formula	symmetry	system	theory	remark	highest zone-center phonon [cm⁻¹]	observed
ZrSn5N8	R-3m, no. 166	-	DFT-r2SCAN	without LO-TO splitting	749	-
ordered SnSe0.75Te0.25	R-3m, no. 166	biaxially strained by +0.75% in the (0001) plane	DFT-r2SCAN	without LO-TO splitting	153	-
Mg2ZrN2	P-3m1, no. 164	-3% strain applied along the [0001] axis	DFT-r2SCAN	without LO-TO splitting	496	-
ordered Sc0.75Al0.25N	Pm-3m, no. 221	-1.5% strain applied along the [001] axis	DFT-PBEsol	without LO-TO splitting	585	-
BaCa2Bi2	P-3m1	-	PET-OMAD-S (machine-learned potential)	without LO-TO splitting	169	-
K4OBrI	I4mm, no. 107	-	DFT-PBEsol	without LO-TO splitting	282	-
Mo2PtNi	Cmmm	-	DFT-PBEsol	without LO-TO splitting	223	-
AcRhH6	R-3m, no. 166	biaxially strained by -2% in the (0001) plane	DFT-PBEsol	without LO-TO splitting	1956	-
BaLuO2Cl	P4mm, no. 99	-	PET-MAD-S 1.6+D3(BJ) (machine-learned potential)	without LO-TO splitting	455	-
Ta6O	C2/m, no. 12	-	SevenNet-0 (machine-learned potential)	without LO-TO splitting	343	-
NbAsS	Immm, no. 71	-	HISS	doubtful: it relaxed to a cell whose proportions differ from the given one's by over 8%; without LO-TO splitting	363	-
BaCa4Te5	C2/m	-4.5% biaxial strain in the (001) plane	DFT-r2SCAN	without LO-TO splitting	217	-
ScAlF6	Fm-3m, no. 225	-	PET-MAD-S 1.6 (machine-learned potential)	without LO-TO splitting	680	-
L12 Pt3In	-	uniaxial strain ∥ [001]: +3.6%, transverse dimensions constant	DFT-HSE06	without LO-TO splitting	170	-
TiPt2Al	Fm-3m	-	PET-OMAD-S (machine-learned potential)	without LO-TO splitting	271	-
Ba2AlNbO6	Fm-3m, no. 225	-	DFT-HSE06	without LO-TO splitting	781	-
La2PdAl6	P-3m1	-	DFT-PBEsol	without LO-TO splitting	292	-
VAu7	Fm-3m, no. 225	lattice parameters set to VRh7 values	DFT-HSE06	without LO-TO splitting	314	-
BaMg4Ga2Si	P4/mmm, no. 123	-	DFT-r2SCAN	without LO-TO splitting	282	-
ordered In0.5Ga0.5As0.25P0.75	R3m, no. 160	at 1 GPa	SOGGA	without LO-TO splitting	473	-
delafossite AgAlO2	R-3m	at 12 GPa	DFT-PBEsol	without LO-TO splitting	750	AgAlO2 (3-layer polytype, R-3m) at ambient pressure: highest zone-centre phonon 711 cm⁻¹ (powder, Raman)
SrCa2TeO6	R-3, no. 148	-	r2SCAN+D4	without LO-TO splitting	719	-
Y2ZrO5	Cmc2_1, no. 36	lattice parameters set to Bi2ZrO5 values	DFT-r2SCAN	without LO-TO splitting	825	-
CsNO3	Pmmn, no. 59	+2% equibiaxial strain in (100), other strain components zero	SOGGA	without LO-TO splitting	1421	-